First-principles data

Task: estimate the PBE+D3(BJ) result for rock-salt NaBr (-2.4% biaxial strain parallel to (001)).
Answer: atomic volume 25 Å3/atom
Measurements on unstrained NaBr (Fm-3m) find a volume of 26.64 Å³/atom (diffraction).

Task: estimate the r²SCAN result for InLiO (P4/mmm).
Answer: atomic volume 13 Å3/atom

Task: estimate the LDA result for Ni2B (I4/mcm).
Answer: atomic volume 8 Å3/atom
Measurements on it find a volume of 8.82 Å³/atom (diffraction).

Q: What does PBE give for B2 ZnY?
A: The atomic volume is 23 Å3/atom.
In experiments on it, the volume is 22.90 Å³/atom (diffraction).

Q: What does rev-vdW-DF2 give for monoclinic SnGe3Se3Te (Pm) (-4.5% biaxial strain parallel to (001))?
A: The atomic volume is 24 Å3/atom.

Task: estimate the PBE result for monoclinic NbTaAg2O6 (C2).
Answer: atomic volume 17 Å3/atom

Q: What does optB86b-vdW+U give for tetragonal GaCuO2 (P4mm)?
A: The atomic volume is 13 Å3/atom.
In the lab, GaCuO2 (R-3m) shows a volume of 11.32 Å³/atom (diffraction).

Task: estimate the PBE result for monoclinic Ta2ScLuO8 (P2) (-2.25% biaxial strain parallel to (001)).
Answer: atomic volume 12 Å3/atom

Task: estimate the AM05 result for trigonal Hg4SSe3 (P3m1) (+1.2% biaxial strain parallel to (0001)).
Answer: atomic volume 28 Å3/atom

Task: estimate the r²SCAN result for hexagonal Ta2SrBa3O9 (P63/mmc) (-1.6% biaxial strain parallel to (10-10)).
Answer: atomic volume 16 Å3/atom
Measurements on unstrained Ta2SrBa3O9 (P63/mmc) find a volume of 16.34 Å³/atom (diffraction).

Task: estimate the AM05 result for trigonal LuLaO3 (P3m1).
Answer: atomic volume 14 Å3/atom

Q: What does PBE give for monoclinic BiYH2O4 (Pm)?
A: The atomic volume is 12 Å3/atom.

Task: estimate the PBEsol result for GaH2F (P4/mmm).
Answer: atomic volume 12 Å3/atom

Task: estimate the r²SCAN result for triclinic InScSiGeO7 (P1).
Answer: atomic volume 12 Å3/atom

Task: estimate the PBE+D3(BJ) result for trigonal Ga2B4N5As (P3m1) (under an applied pressure of 0.5 GPa).
Answer: atomic volume 11 Å3/atom

Q: What does AM05 give for strontiofluorite (SrF2) (+1.2% biaxial strain parallel to (110))?
A: The atomic volume is 16 Å3/atom.
Measurements on unstrained SrF2 (Fm-3m) find a volume of 15.54 Å³/atom (diffraction).